First-principles data

When Y2HfAs3 (P-3m1) is calculated with GGA-PBEsol, the mean atomic volume is 22 Å^3/atom. We ran GGA-PBEsol on the Ba-Ir-Ru compound BaIr<sub>2</sub>Ru (R3m) and found that its mean atomic volume is 23 Å^3/atom. We ran TM on Rb<sub>2</sub>ZnGeSe<sub>4</sub> (I-42m) and found that its mean atomic volume is 27 Å^3/atom. We ran PET-MAD-S 1.6 (machine-learned potential) on the Ca-Sc-Pd-Pt compound CaSc<sub>2</sub>PdPt (Cmcm) and found that its mean atomic volume is 23 Å^3/atom. We ran HSE06 on the Ti-Pd-Zn-Al compound TiPdZnAl (F-43m) and found that its mean atomic volume is 15 Å^3/atom. We ran r²SCAN on ordered Mg<sub>1.5</sub>Zn<sub>0.5</sub>SiO<sub>4</sub> (Cm) (ε_[001] = +3%, uniaxial) and found that its mean atomic volume is 9 Å^3/atom. We ran r²SCAN on Mg4STe3 (Pmn21) and found that its mean atomic volume is 31 Å^3/atom. When Cs<sub>3</sub>Rb<sub>3</sub>H<sub>3</sub>BrCl<sub>2</sub> (Cm) is calculated with vdW-DF3-opt1, the mean atomic volume is 33 Å^3/atom. When Cd2I3Cl3 (C2) (+2% biaxial strain in the (001) plane) is calculated with GGA-PBEsol, the mean atomic volume is 43 Å^3/atom. When HfPbSe<sub>3</sub>Te (P3m1) (+2.4% equibiaxial strain in (0001)) is calculated with SCAN+rVV10, the mean atomic volume is 29 Å^3/atom. When the magnesium zinc telluride Mg<sub>5</sub>ZnTe<sub>6</sub> (P-31m) (ε_[0001] = +2%, uniaxial) is calculated with PBEsol+SOC, the mean atomic volume is 26 Å^3/atom. When AlB2-type zirconium boride (P6/mmm) is calculated with LAK, the mean atomic volume is 10 Å^3/atom. Measurements on ZrB2 (P6/mmm) find a volume of 10.18 Å³/atom (diffraction).